Simulation summary

r2SCAN meta-GGA predicts that ordered Ba₁.₅Sr₀.₅RhH₅ (Pmm2) has an average volume per atom of 16 Å³/atom.

PBEsol+D3(BJ) predicts that a neutral missing N atom in K₂NaAg₃C₆N₆ (P3̄1m) (36 atoms per supercell) has a cell spin magnetic moment of 3 μB.

DFT-LDA predicts that HgSiO₃ (R3̄c) (remark: doubtful: it includes the strain energy of another functional's geometry) has a formation energy per atom of -1.8 eV per atom.

DFT (PBEsol) gives Sc₄NiIn₃ (P4/mmm) a D(E) averaged from about 0.4 eV below to about 0.4 eV above E_F of 0.708 states/eV per atom, a spin polarization ratio near the Fermi energy of 8.51 % and a maximum site-projected spin moment of 0.317 μB.

HSE06 hybrid DFT predicts that a neutral Sc-on-Hf antisite defect (site 2 of 3) in Sc₃Hf₅N₈ (R3̄m) (32 atoms per supercell) has a D(E) averaged from about 0.4 eV below to about 0.4 eV above E_F of 0.201 states/eV per atom.

r2SCAN meta-GGA gives Ti-site Sr (6-fold site) in ε-TiO (1/18 substitution) a length of lattice vector a of 5.043 Å, a lattice parameter c of 2.909 Å, an average nearest-neighbor distance at the 6-coordinate dopant site of 2.305 Å and a volume change per atom of 4.098 %.

BLYP gives TiHf5C5N (P2/m) a D(E) averaged from about 0.4 eV below to about 0.4 eV above E_F of 0.169 states/eV per atom.

DFT (PBEsol) gives Ti₂MoCo₆Ni₃ (R3m) a D(E) averaged from about 0.4 eV below to about 0.4 eV above E_F of 0.978 states/eV per atom.

HISS gives a (112̄0)-oriented SrSnO₃ surface (R3̄c) (film thickness 8.6 Å) a VBM depth below vacuum of 7.8 eV. Experimentally, SrSnO3 (Pnma) has an ionisation energy of 7.923 eV (film, 11 nm, in situ UPS).

optPBE-vdW predicts that a neutral La-on-In antisite (next to 2 In and 8 La) in La5In3 (C2/c) (32-atom cell, La-rich) (remark: doubtful: it includes the strain energy of another functional's geometry) has a ΔE_f of 0.0 eV.

rev-vdW-DF2 gives Sr-site Ag in Sr₂CuO₃ (Immm) (1/10 substitution) (remark: doubtful: it includes the strain energy of another functional's geometry) a ΔE_sub of 5.6 eV.

DFT (PBEsol) gives Pt-site Bi (site 2 of 2) in ZrTa₂Pt₂Se₁₀ (P3m1) (1/6 substitution) a D(E) averaged from about 0.4 eV below to about 0.4 eV above E_F of 0.366 states/eV per atom.